First-principles data

## ZnCdO2 in P4/mmm
DFT-PBE results
ΔE_f: -1.05 eV/atom

## In3Al3P3Sb2As in Pmm2
DFT-PBE results
ΔE_f: -0.28 eV/atom

## orthorhombic HfVSi4 in Amm2
vdW-DF-C09 results
remark: doubtful: it includes the strain energy of another functional's geometry
ΔE_f: -0.46 eV/atom

## Mg8Te3SSe4 in R-3m
PET-OMAD-S (machine-learned potential) results
ΔE_f: -1.08 eV/atom

## C49-TiSi2
DFT-r2SCAN results
ΔE_f: -0.55 eV/atom
experiment: TiSi2 (Fddd): formation enthalpy = -160 kJ/mol, or -0.554 eV/atom (mass spectrometry)

## monoclinic Ir2PdNiSi2Ge2 in Pm
MACE-MPA-0 (machine-learned potential) results
ΔE_f: -0.43 eV/atom

## Ba3TaNbO8 in R3m
DFT-PBEsol results
ΔE_f: -2.99 eV/atom

## hexagonal SrAlSn in P63/mmc
DFT-PBEsol results
ΔE_f: -0.48 eV/atom

## TaNbP2 in Imm2
DFT-PBE results
remark: doubtful: it includes the strain energy of another functional's geometry
ΔE_f: -1.00 eV/atom

## monoclinic GaAlS3 in Cc
DFT-PBEsol results
ΔE_f: -0.87 eV/atom

## rhombohedral In2Ga2SbAsBi2 in R3m
optB88-vdW results
remark: doubtful: it includes the strain energy of another functional's geometry
ΔE_f: -0.01 eV/atom

## rhombohedral Hf3ZrMoWN6 in R3
DFT-PBEsol results
ΔE_f: -1.15 eV/atom